## tantalum dioxide in No. 141
hybrid DFT (HSE06) results
calculated Eg (with SOC): 0.00 eV
lab value: TaO2 (P42/mnm): band gap = 0.3 eV (film, spectroscopic ellipsometry)